First-principles data

We ran hybrid DFT (HSE06) on rhombohedral ordered Hg$_{0.2}$Zn$_{0.8}$Te (R3m) (+1.5% uniaxial strain along [1-100]) and found that its lattice parameter along the a axis is 4.446 Å, its unit-cell parameter c is 53.88 Å, its density is 6.002 g/cm3, its average nearest-neighbor distance is 2.677 Å, its minimum first-shell coordination distance d$_{min}$ of Te is 2.656 Å and its maximum first-shell bond length around tellurium is 2.810 Å.

We ran DFT (PBEsol) on orthorhombic Al1 Fe4 Mn2 Sn5 (Immm) and found that its E$_{mix}$ (ref. MnFe$_{2}$Sn$_{3}$ and MnFe$_{2}$Al$_{3}$, both Cmmm) is -2.001 meV atom⁻¹, its VRH Poisson's ratio is 0.264, its longitudinal wave velocity of the polycrystalline aggregate is 5.364 km s⁻¹, its polycrystalline transverse sound velocity is 3.038 km s⁻¹ and its Debye temperature derived from elastic moduli is 391.5 K.

We ran DFT (PBEsol) on orthorhombic Hf2 O8 Si1 Sn1 (Cmmm) and found that its static relative permittivity is 20.

We ran DFT (r2SCAN) on Na2CdSnSe4 (I-4) (on the lattice of Na2CdSnS4) (remark: without LO-TO splitting) and found that its maximum zone-center phonon frequency (no LO-TO splitting) is 271 cm-1.

When cubic Al1 Nb1 Ru2 (Fm-3m) (+0.8% uniaxial strain along [001]) is calculated with DFT (LDA), the mean atomic volume is 14 A^3/atom. As measured, unstrained Al1 Nb1 Ru2 (Fm-3m) has a volume of 14.43 Å³/atom (diffraction).

When rhombohedral BaPbF$_{6}$ (barium hexafluoroplumbate) (R-3m) is calculated with optB88-vdW, the mean atomic volume is 16 A^3/atom. Experiment gives it a volume of 15.08 Å³/atom (diffraction).

We ran DFT (LDA) on rhombohedral Au3 Bi2 K1 Rb2 (R-3m) (at 2 GPa) and found that its theoretical E$_{g}$^dir is 1.041 eV.

We ran hybrid DFT (HSE06) on monoclinic Cl4 Ga1 S1 Ta1 (C2) and found that its theoretical E$_{g}$^dir is 3.121 eV.

We ran GW (G₀W₀@HSE06) on orthorhombic Al3 Hf1 Ir3 Mg3 Zr2 (Imm2) and found that its theoretical band gap is 1.6 eV.

When monoclinic Al1 Ga3 N2 P2 (Cm) is calculated with DFT (r2SCAN), the theoretical band gap is 0.5 eV.

We ran rSCAN on B4PAsSb2 (Pmm2) (at 2 GPa) and found that its mean atomic volume is 15 A^3/atom.

When orthorhombic Ag3 Au1 La2 Si4 (C222) (at 3 GPa) is calculated with DFT (r2SCAN), the maximum first-shell bond length around gold is 2.574 Å and the ΔV/V is -2.697 %.

When EuGe2-type barium disilicide (at 6 GPa) is calculated with PET-OMAD-S (machine-learned potential), the mean atomic volume is 22 A^3/atom. As measured, BaSi2 (P-3m1) at ambient pressure has a volume of 25.20 Å³/atom (diffraction).

We ran DFT (PBEsol) on rhombohedral Al4 As3 Ga1 P2 (R3m) and found that its formation energy is -0.5 eV per atom.

We ran PET-OMAD-S (machine-learned potential) on Mg4ZnCd3In4 (P-43m) and found that its frequency of the lowest Γ-point optical mode (negative values denote imaginary frequencies) is 53.25 cm-1.

We ran RPA@r²SCAN on cubic Al1 As1 Ca2 O6 (Fm-3m) and found that its formation energy is -2.8 eV per atom.